Calculated properties

ψ-Au3In2 | r2SCAN | formation enthalpy -0.22 eV atom⁻¹
Lu2C3N6 (C2/m) | AM05 (remark: doubtful: it includes the strain energy of another functional's geometry) | formation enthalpy -0.84 eV atom⁻¹
Mg2IrO4 (P2/m) | vdW-DF-cx (remark: doubtful: it includes the strain energy of another functional's geometry) | formation enthalpy -1.81 eV atom⁻¹
Fe2Co3PtNi2 (Pmm2) | HSE06 (remark: doubtful: it relaxed to a cell whose proportions differ from the given one's by over 8%) | formation enthalpy -0.27 eV atom⁻¹
TaNbMo2 (Pmmm) | r2SCAN | formation enthalpy -0.09 eV atom⁻¹
BaAg2MnSe4 (I222) | r2SCAN | formation enthalpy -0.84 eV atom⁻¹
La2GeCl2 (R-3m) | RPA@r²SCAN | formation enthalpy -1.84 eV atom⁻¹
Lu3In3Se2S4 (P1) | PET-OMAD-S (machine-learned potential) | formation enthalpy -1.23 eV atom⁻¹
Ti6RhPd (Pm-3) | PBEsol | formation enthalpy -0.40 eV atom⁻¹
Au3In4 (C2/m) | LDA (remark: doubtful: it includes the strain energy of another functional's geometry) | formation enthalpy -0.20 eV atom⁻¹
B2 TiRu (Pm-3m) | HSE06 | formation enthalpy -1.01 eV atom⁻¹; vs experiment: formation enthalpy -154 kJ/mol (calorimetry)
Nb8Pd (Fmmm) | HSE06 | formation enthalpy -0.07 eV atom⁻¹